First-principles data

| Compound | Symmetry | Case | experiment | Method | Remark | Result |
|---|---|---|---|---|---|---|
| ordered Ta0.4Nb0.6N | R-3m | - | - | DFT-PBE | - | electronic density of states near the Fermi level (within about 0.2 eV) 0.462 states/eV per atom |
| ordered GeS0.25Se0.75 | Pm | uniaxial strain ε = -0.5% along [001] | - | DFT (LDA) | - | E_strained − E_unstrained 0.112 meV per atom; uniaxial stress (tension positive) -0.346 GPa |
| AlB5N6 | P-62m | - | - | PBE+D3(BJ) | - | a-axis length 4.528 Å; unit-cell parameter c 6.364 Å; ρ_calc 2.425 g/cm³; mean NN distance 1.486 Å; minimum first-shell coordination distance d_min of B 1.411 Å; maximum first-shell B–neighbour separation r_max 1.519 Å |
| CoAl (cobalt monoaluminide) | R-3m | - | - | DFT-r2SCAN | - | net spin moment 0.6 μB per atom |
| PtPdSi2 | Pmc2_1 | +3.6% (010) biaxial strain | - | DFT-PBEsol | - | V/N 15 Å3/atom |
| MnTe (manganese monotelluride) | P6_3/mmc | under an applied pressure of 1 GPa | MnTe (P63/mmc): ordered moment = 4.62 μB (for Mn, at 2 K, by neutron diffraction, on a single crystal) | DFT-PBE | - | mean Fermi velocity ⟨vF⟩ 3.233 10⁵ m/s; largest atomic spin magnetic moment 3.563 Bohr magnetons |
| rhombohedral elemental antimony | R-3m | - | volume = 30.20 Å³/atom (diffraction) | r2SCAN+D3(BJ) | - | V/N 30 Å3/atom |
| In4O4TeSe | Cmmm | cell parameters taken from Bi4O4TeSe | - | DFT-PBEsol | - | electronic density of states near the Fermi level (within about 0.2 eV) 0.266 states/eV per atom |
| GaSnB2 | R-3m | under an applied pressure of 7.5 GPa | - | DFT-PBE | - | a-axis length 3.358 Å; unit-cell parameter c 15.88 Å; ρ_calc 6.745 g/cm³; mean NN distance 2.309 Å; avg. NN distance at the B site (6 neighbors) 2.351 Å |
| Ga2NI | P-6m2 | - | - | r2SCAN+rVV10 | - | a-axis length 3.268 Å; unit-cell parameter c 18.52 Å; ρ_calc 5.437 g/cm³; mean NN distance 2.409 Å |
| La2MnRhAl2 | P21/m | - | - | DFT-PBE | - | computed k-mesh bandgap (can be wider than the actual bandgap, values under 0.1 eV given as 0) 0.00 eV |
| MnTiO3 (manganese metatitanate) | R3c | under an applied pressure of 4 GPa | MnTiO3 (R-3) at ambient pressure: volume = 10.89 Å³/atom (diffraction) | MACE-MPA-0 (machine-learned potential) | - | V/N 11 Å3/atom |
| valentinite (antimony sesquioxide) | - | - | optical gap = 3.3 eV (orthorhombic) | HSEsol | - | computed band gap 2.9 eV |
| Ni2SiO4 | Fd-3m | spins ferromagnetic | - | RPBE | - | net spin moment 0.6 μB per atom |
| ZnSe (zinc monoselenide) | P6_3mc | cell parameters taken from ZnS | unstrained ZnSe (wurtzite, P63mc): band gap = 2.8 eV | PBE+D3(BJ) | - | computed min. direct gap 1.945 eV |
| TiSiO4 | F-43m | - | - | DFT-PBEsol | doubtful | lowest zone-centre optic mode frequency (negative when imaginary) 18.77 cm^-1 |
| LiCuGa2Se4 | I-4 | - | - | SevenNet-l3i5 (machine-learned potential) | - | elastic tensor component C44 25.27 GPa; Poisson's ratio (Hill) 0.311; aggregate compressional wave velocity VP 3.841 km/s; shear sound speed (polycrystalline) 2.012 km/s; Debye characteristic temperature from elastic data 234.9 K |
| NaMn8O13 | R-3 | - | - | PBE+U | - | V/N 11 Å3/atom |
| BaLu2Zr | P-6m2 | - | - | PBE+SOC | - | electronic density of states near the Fermi level (within about 0.2 eV) 1.176 states/eV per atom; mean Fermi velocity ⟨vF⟩ 2.574 10⁵ m/s |
| Ge3Sn | P63mc | - | - | GFN1-xTB (tight binding) | - | V/N 26 Å3/atom |
| Mo2Al | Fm-3m | - | - | SevenNet-l3i5 (machine-learned potential) | - | ΔHf 0.6 eV atom⁻¹ |
| NiB3C | P2_1/c | - | - | DFT-PBE | - | a-axis length 5.846 Å; lattice constant b 5.234 Å; unit-cell parameter c 5.673 Å; β (conventional cell) 115.6 degrees |
| Mn2Pt2GaBi | R3m | NSP calculation | - | SCAN | doubtful: it includes the strain energy of another functional's geometry | energy difference ΔE with respect to the ferromagnetically initialised state 2372 meV per Mn atom |
| Sb2S2Te | I4_1md | - | - | HSE06@PBE | - | computed min. direct gap 1.548 eV |